Calculated properties

Calculations on the (210) face of Fe5Al3B2 [P4/mbm] with r2SCAN meta-GGA yield a surface energy of 2.00 J/m2.
With an optimally tuned hybrid with spin-orbit coupling, we obtain for ThGeO4 [I41/a] a calculated band gap of 6.92 eV.
Calculations on Sc10Ge3Sb3 [Amm2] with r2SCAN meta-GGA yield a surface energy of the lowest termination of the easiest face of 0.72 J/m² and a work function of the lowest termination of the easiest face of 3.88 eV.
Calculations on La4Al2O9 [P21/c] with derived from HSE06, and from the study of self-trapping (r²SCAN, with the carrier's self-interaction removed), with any spin-orbit correction yield a calculated band gap, with any spin-orbit shift, less the depth of the self-trapped hole's level of 4.01 eV.
Calculations on the dilute limit of Be doping in iridium diboride [Pmmn] with DFT (PBEsol) yield a heat of solution of Be of -0.56 eV, a heat of solution of Be at saturation of 0.68 eV and a change of volume by one atom of Be of 1.6 Å³.
With r2SCAN meta-GGA, we obtain for the (001) face of LaIr2Si2 [I4/mmm] (alternative termination) a surface energy of 1.45 J/m2.
With r²SCAN+rVV10, we obtain for Ba3SrRu2O9 [C2/c] a density of 6.11 g/cm³, an energy above competing phases of -30 meV/atom and a cohesive energy of 5.55 eV/atom.
As measured, LaB6 (Pm-3m) has a Young's modulus of 400 GPa. Calculations on lanthanum hexaboride [Pm-3m] with r2SCAN meta-GGA yield a shear modulus of 141 GPa and a Young's modulus of 335 GPa.
Calculations on Hf2TaGe2 [P4/mbm] with r2SCAN meta-GGA yield a shear modulus of 104 GPa and a Young's modulus of 258 GPa.
Calculations on Cu12NbO4(PO4)3 [P3m1] with r²SCANh yield a calculated band gap of 1.18 eV.
With HSE06 hybrid DFT, we obtain for PtSiSb [Pbca] a calculated band gap of 0.38 eV.
With r²SCAN+rVV10, we obtain for BaYCuTe3 [Cmcm] a formation energy of -1.48 eV/atom.
Calculations on α-SrCN2 [Pnma] with r2SCAN meta-GGA yield a density of 3.18 g/cm³, an energy above competing phases of -416 meV/atom and a cohesive energy of 5.73 eV/atom.
With r2SCAN meta-GGA, we obtain for ThGeSe [I4/mmm] a volume of 24.2 Å³/atom.
With HSE06+D3, we obtain for Ag2HgSiTe2Se2 [C2] a calculated band gap of 1.07 eV.
Calculations on the (101) surface of Sc4Te3S2 [C2/m] with r2SCAN meta-GGA yield a work function of 3.62 eV.
Calculations on Pu2B3C2 [Cmmm] with r2SCAN meta-GGA yield a bulk modulus of 143 GPa.
Calculations on interstitial sodium (Na(i)) in Cu2CdGeTe2S2 [C2] with a hydrogen-like model (on r²SCAN's band mass) (remark: a hydrogen-like estimate) yield a defect's donor level, below the conduction-band bottom of 0.01 eV and a defect's deepest level, from the nearer band edge of 0.01 eV.
Calculations on Sr7Ag8Cd(AsO4)8 [Cm] with HSE06 hybrid DFT yield a density of 5.30 g/cm³ and an energy above competing phases of 12 meV/atom.
With HSE06 hybrid DFT, we obtain for LuGa32Al15O72 [P3] a calculated band gap of 5.46 eV.
Experiment gives YF3 (Pnma) a volume of 11.95 Å³/atom (diffraction). With r2SCAN meta-GGA, we obtain for yttrium trifluoride [Immm] a volume of 14.9 Å³/atom.
Calculations on BaPt2P3 [P21/c] with r²SCAN+rVV10 yield a density of 7.67 g/cm³, an energy above competing phases of 12 meV/atom and a cohesive energy of 5.20 eV/atom.
Calculations on strontium dialuminate [C2/c] with DD-RSH-CAM with spin-orbit coupling yield a calculated excess of the least direct gap over the band gap by DD-RSH-CAM of 0.00 eV.
Calculations on the (001) face of CuSi [Immm] with DFT (PBEsol) yield a surface energy of 1.02 J/m2.